Formula	Space group	Case	Functional	Remark	Result	measured
manganese carbonate	P2/c	Sn on the C site (SnC), on 1 of 6 sublattice sites	DFT-r2SCAN	not the ground state	⟨d⟩ from the doped site to its 3 NNs 1.947 Å; volume change per atom 4.827 %	-
Al5Si	P-62m	(10-10) surface plane, 4.2-Å-thick slab	DFT (LDA)	-	WF 4.24 eV	-
As8Ga3In5	Pm	neutral vacancy on the In sublattice (VIn) (site 4 of 5), supercell size: 32 atoms, reference: pure elements	DFT-HSE06	doubtful: it includes the strain energy of another functional's geometry	energy of formation 4.13 eV	-
AgAl4Co2	R-3m	neutral Ag antisite on the Co site (AgCo), supercell size: 28 atoms, reference: pure elements	DFT-PBEsol	-	energy of formation 0.91 eV	-
Rh4LiSn7	P1	middle pair	DFT-HSE06	-	electronic DOS in a window of about ±0.4 eV centered on the Fermi energy 0.360 states/eV per atom	-
Co5W	Pm	-	DFT-PBEsol	doubtful: it relaxed to a cell whose proportions differ from the given one's by over 8%	net spin moment 0.82 μB/atom	-
Fe2GaO9Sr3	P-3m1	vanadium on the Fe site, on 1 of 6 sublattice sites	DFT-HSE06	doubtful: it includes the strain energy of another functional's geometry	substitutional energy -5.49 eV	-
MoS4Te4W3	Cm	free-standing 2D crystal, 1 layer thick	HISS	-	calculated Eg^dir 1.854 eV	-
BaO6OsTe	P312	neutral interstitial O (O_{i}), 27-atom supercell	SCAN	-	calculated largest energy gap near the Fermi level 0.380 eV; calculated energy of the lowest unoccupied state relative to the highest occupied state 0.380 eV	-
MgTi5N6	C2/m	Bi substituting for Ti (site 1 of 3), 1 in 15	DFT-r2SCAN	-	lattice constant a 5.277 Å; b lattice parameter 9.128 Å; lattice constant c 5.267 Å; ⟨d⟩ from the doped site to its 6 NNs 2.292 Å; volume change per atom 4.676 %	-
F6PdSr	R-3m	(11-20) surface plane, 7.3-Å-thick slab	DFT-HSE06	-	average nearest-neighbour interatomic distance 1.983 Å; height difference between the highest and lowest nuclei in the film 6.325 Å; min. internuclear distance 1.881 Å	-
Ta3Mo	P4/nmm	-	BEEF-vdW	-	electronic DOS in a window of about ±0.2 eV centered on the Fermi energy 1.112 states/eV per atom	-
Al2Hf3	P42/mnm	(100) surface plane, 11.2-Å-thick slab	HISS	-	calculated energy gap 0.00 eV	-
BaSSeZn	P2/m	-	MGGAC	-	mh* (harmonic average over directions) 0.841 mₑ	-
Au4GaHf	Cmmm	(100) surface plane, 7.3-Å-thick slab	TASK	-	WF 4.41 eV	-
AuGaSe2	P42/m	(101) surface plane, 8.8-Å-thick slab	r2SCAN+SOC	doubtful: it includes the strain energy of another functional's geometry	surface energy σ 0.26 J m-2	-
BaCuSi	P213	Y substituting for Ba, 1 in 8	DFT-r2SCAN	-	electronic DOS in a window of about ±0.4 eV centered on the Fermi energy 0.492 states/eV per atom	-
Cr3Rh4	I4/mmm	(100) surface plane, 5.3-Å-thick slab	DFT-r2SCAN	doubtful: the cells may differ in a second way, such as a distortion that only some of them made, so their differences needn't come from the stated change	electronic DOS in a window of about ±0.2 eV centered on the Fermi energy 1.113 states/eV per atom	-
lithium orthoniobate	Pmn21	-	DFT-HSE06	-	V/N 11.2 A^3/atom	Li3NbO4 (C2/m): volume 9.48 Å³/atom (300 K, diffraction)
Ag3GaSr	I4mm	neutral vacancy on the Ga sublattice (VGa), 25-atom supercell	DFT (LDA)	-	electronic DOS in a window of about ±0.4 eV centered on the Fermi energy 0.398 states/eV per atom	-
In4Al2NP5	Pm	neutral Al-on-P antisite (site 1 of 5), 24-atom cell	DFT-r2SCAN	-	mean radial shift ⟨Δr⟩ of the defect's first neighbours (negative if inward) 0.148 Å; largest displacement of a host atom 0.194 Å	-
TaB	Cmcm	Cl substituting for B, 12.5% Cl	DFT-r2SCAN	-	electronic DOS in a window of about ±0.4 eV centered on the Fermi energy 0.304 states/eV per atom	-
F4HgNa2	C2/m	(001) surface plane, 15.3-Å-thick slab	DFT-HSE06	-	calculated Eg^dir 4.372 eV	-
AuSn3	C2	neutral Sn antisite on the Au site (SnAu), Sn-rich limit, 32-atom supercell	PET-OMat-S (machine-learned potential)	-	energy of formation 0.41 eV	-